Formula & Symmetry & Case & Theory & Result & expt. \\
\hline
BaBiO2Cl & Cmcm & -2% biaxial strain in the (001) plane & DFT (LDA) & lattice constant a 5.667 Å; lattice constant b 12.30 Å; lattice constant c 5.681 Å; density 6.940 g/cm³; mean distance to the nearest neighbour 2.462 Å; shortest distance from O to its first shell of neighbours 2.174 Å & BaBiO2Cl (Cmcm): a = 5.88, b = 12.945, c = 5.677 Å (single crystal, single-crystal X-ray diffraction, on the paper's own axes) \\
PbSi$_9$ & I$\bar{4}$ & +5.4% [110]/[001] shear strain & PET-OMAD-S (machine-learned potential) & energy relative to the unstrained cell 10.63 meV/atom; shear stress 2.924 GPa & - \\